First-principles data

A15 V3Pb [Pm-3n] | DFT (PBEsol) | cell volume per atom 15.2 Å3/atom; vs expt.: volume = 15.04 Å³/atom (diffraction)
Ti3C [Cmmm] | DFT (r2SCAN) | cell volume per atom 14.5 Å3/atom
monoclinic gadolinium pyrosilicate [C2/m], (100) in-plane biaxial strain of -0.75% | rigid-ion Morse (force field) | cell volume per atom 13.5 Å3/atom; vs expt.: unstrained Gd2Si2O7 (P-1): volume = 12.29 Å³/atom (diffraction)
IrSbS [Pca21] | PET-OMAD-S (machine-learned potential) | cell volume per atom 18.3 Å3/atom; vs expt.: volume = 18.23 Å³/atom (diffraction)
tetragonal LaIrAs [I4_1md], (100) in-plane biaxial strain of +2% | hybrid DFT (HSE06) | cell volume per atom 22.1 Å3/atom
cubic PdRhIn2 [Fm-3m] | BEEF-vdW | cell volume per atom 17.8 Å3/atom
hexagonal RbAgTe [P6_3/mmc] | DFT (PBEsol) | cell volume per atom 33.4 Å3/atom
rhombohedral In3B2AsSb4 [R3m] | DFT (r2SCAN) | cell volume per atom 26.8 Å3/atom